Calculated properties

[RPBE] orthorhombic Cd1 Hg3 Se1 Te3 (space group Pmm2): volume = 37.3 Å³ per atom
[LDA] orthorhombic Ni1 Pd1 Sn2 (space group Pmn21): volume = 17.2 Å³ per atom
[PBEsol] YScAlN3 (space group P3m1), -1.6% biaxial strain in the (10-10) plane: volume = 11.0 Å³ per atom
[BLYP] Mg3PbF8 (space group Pm-3m): volume = 12.6 Å³ per atom
[r²SCAN] fcc tantalum: volume = 18.7 Å³ per atom [lab value: Ta (P-421m): volume = 18.44 Å³/atom (295 K, diffraction)]
[vdW-DF2] cubic Ni1 Ti2 (space group Fm-3m): volume = 17.4 Å³ per atom [lab value: Ni1 Ti2 (Fd-3m): volume = 15.11 Å³/atom (diffraction)]
[WC] cubic lead titanate (PbTiO3) (space group Pm-3m), 5 GPa: volume = 11.9 Å³ per atom [lab value: PbTiO3 (P4mm) at ambient pressure: volume = 12.62 Å³/atom (298 K, diffraction)]
[rSCAN] NaAu2 (space group Fd-3m), at 2.5 GPa: volume = 19.9 Å³ per atom [lab value: NaAu2 (Fd-3m) at ambient pressure: volume = 20.16 Å³/atom (diffraction)]
[PET-MAD-S 1.6 (machine-learned potential)] monoclinic C3 Ta2 Zr1 (space group C2/c): volume = 11.7 Å³ per atom
[SCAN] AuCu3-type YTl3 (space group Pm-3m): volume = 25.8 Å³ per atom [lab value: volume = 25.71 Å³/atom (diffraction)]
[PET-MAD-S 1.6+D3(BJ) (machine-learned potential)] Ba3ZrTi2O9 (space group Amm2), +2% biaxial strain in the (100) plane: volume = 14.0 Å³ per atom
[MS2] calcite LuBO3 (space group R-3c): volume = 11.2 Å³ per atom [lab value: volume = 11.31 Å³/atom (diffraction)]
[r²SCAN] monoclinic Li2 N2 O3 S3 (space group C2), +1% uniaxial deformation along [100]: volume = 14.6 Å³ per atom
[PBE+D3(BJ)] rhombohedral As3 In4 P1 (space group R3m): volume = 28.3 Å³ per atom
[PBEsol] monoclinic Co1 Pt1 Ti2 Zr2 (space group C2/m), biaxially strained by +2% in the (100) plane: volume = 16.8 Å³ per atom
[MACE-MPA-0 (machine-learned potential)] YScIn2N4 (space group P2/m): volume = 13.1 Å³ per atom
[MACE-MPA-0+D3(BJ) (machine-learned potential)] tetragonal Ge2 Hf1 O8 Zr1 (space group I-4), biaxially strained by -0.8% in the (001) plane: volume = 10.5 Å³ per atom
[MACE-MPA-0 (machine-learned potential)] cubic Cl8 Mn1 Na6 (space group Fm-3m), +1.5% uniaxial deformation along [110]: volume = 24.6 Å³ per atom [lab value: unstrained Cl8 Mn1 Na6 (Fm-3m): volume = 23.59 Å³/atom (diffraction)]
[PBE] tetragonal tantalum pentoxide (Ta2O5) (space group I4/mmm), 10 GPa: volume = 17.6 Å³ per atom [lab value: Ta2O5 (Pmmm) at ambient pressure: volume = 12.73 Å³/atom (diffraction)]
[r²SCAN] Sr2RuTaO6 (space group P4/mmm), -0.8% biaxial strain in the (001) plane: volume = 12.6 Å³ per atom
[PBE] double perovskite Ba2LuNbO6: volume = 15.1 Å³ per atom
[revPBE] orthorhombic In2 La1 Ni1 (space group Cmmm): volume = 24.9 Å³ per atom
[PET-OMat-S (machine-learned potential)] monoclinic Cr1 Mo2 N6 Ta3 (space group C2/m), biaxially strained by -2.25% in the (001) plane: volume = 9.9 Å³ per atom
[PBEsol] Rh2P (space group Fm-3m): volume = 13.7 Å³ per atom [lab value: volume = 13.85 Å³/atom (diffraction)]
[r²SCAN] ReMoO6 (space group Imma), at 4.5 GPa: volume = 13.3 Å³ per atom
[PBEsol] orthorhombic O1 Os1 Sn1 (space group Pmn21), biaxially strained by +2.4% in the (001) plane: volume = 15.6 Å³ per atom
[rev-vdW-DF2] monoclinic Al1 As2 B4 N3 (space group Cm), 4 GPa: volume = 12.0 Å³ per atom
[LDA] monoclinic Mn3 Sn2 V3 (space group Pm), 7.5 GPa (remark: doubtful): volume = 13.1 Å³ per atom
[AM05] B2 TiRh: volume = 14.5 Å³ per atom [lab value: TiRh (P4/mmm): volume = 14.95 Å³/atom (diffraction)]
[PBEsol] cubic Na3 O3 Sb1 (space group I-43m), 6 GPa: volume = 13.7 Å³ per atom
[PET-OMAD-S (machine-learned potential)] Cd4ZnTe5 (space group Imm2): volume = 32.9 Å³ per atom
[PET-OMat-S (machine-learned potential)] monoclinic Nb2 Ni1 O8 Sn1 (space group C2/m): volume = 14.2 Å³ per atom